Computed values

Within DFT (r2SCAN), WMn2B4 [Immm] is found to have a calculated VBM–CBM gap of 0.00 eV.

LuGaO3 [Pnma] was studied in hybrid DFT (HSE06), where its calculated VBM–CBM gap equals 4.58 eV.

Within hybrid DFT (HSE06), NO3Br [P21] is found to have a calculated VBM–CBM gap of 4.03 eV.

Within DFT (r2SCAN), CuP3Rb2S9 [Cc] is found to have a calculated VBM–CBM gap of 2.40 eV.

Within an optimally tuned hybrid with spin-orbit coupling, PbFCl-type FIPb is found to have a calculated VBM–CBM gap of 2.84 eV.

Within hybrid DFT (HSE06), Br3InTl2 [P-3m1] is found to have a calculated VBM–CBM gap of 1.99 eV.

Within hybrid DFT (HSE06), BaF8MgPb2 [P4/mmm] is found to have a calculated VBM–CBM gap of 5.73 eV.

Ba2CuHgO4 [P4/mmm] was studied in hybrid DFT (HSE06), where its calculated VBM–CBM gap equals 1.98 eV.

TlHg5Br11 [C2/m] was studied in hybrid DFT (HSE06), where its calculated VBM–CBM gap equals 3.22 eV.

As2Au3CsK2 [R-3m] was studied in hybrid DFT (HSE06), where its calculated VBM–CBM gap equals 1.63 eV.

Within hybrid DFT (HSE06), Cu3NbS4 [I222] is found to have a calculated VBM–CBM gap of 2.20 eV.

AgF6KPd [P312] was studied in hybrid DFT (HSE06), where its calculated VBM–CBM gap equals 2.80 eV.

IRaSb [Pnma] was studied in hybrid DFT (HSE06), where its calculated VBM–CBM gap equals 1.02 eV.

C2LuO6Tl [R-3] was studied in PBE0, where its calculated VBM–CBM gap equals 6.68 eV.

Within hybrid DFT (HSE06), Cl4Cs2Pt [P4/mmm] is found to have a calculated VBM–CBM gap of 3.61 eV.

Within DD-r2SCANH with spin-orbit coupling, F6KMg2Rb [Fm-3m] is found to have a calculated VBM–CBM gap of 13.31 eV.

Experiment gives BiRbS2 (R-3m) a band gap of 1.36 eV (300 K, thermal gap). BiRbS2 [P63/mmc] was studied in hybrid DFT (HSE06), where its calculated VBM–CBM gap equals 1.75 eV.

NTeU [P4/nmm] was studied in hybrid DFT (HSE06), where its calculated VBM–CBM gap equals 0.00 eV.

Within hybrid DFT (HSE06), H2KLaN2 [I4/mcm] is found to have a calculated VBM–CBM gap of 2.92 eV.

Li4PbSb2 [R-3m] was studied in hybrid DFT (HSE06), where its calculated VBM–CBM gap equals 1.02 eV.

As measured, BaS2Sn (P21/c) has a band gap of 2.4 eV (monoclinic). Within hybrid DFT (HSE06), BaS2Sn [P21/c] is found to have a calculated VBM–CBM gap of 2.33 eV.

Ag3CsS2 [P63/mmc] was studied in HSEsol, where its calculated VBM–CBM gap equals 2.36 eV.

Within DFT (r2SCAN), FeLiP2Zn [P-4m2] is found to have a calculated VBM–CBM gap of 0.27 eV.

Within hybrid DFT (HSE06), Na3YCl6 [Fm-3m] is found to have a calculated VBM–CBM gap of 5.20 eV.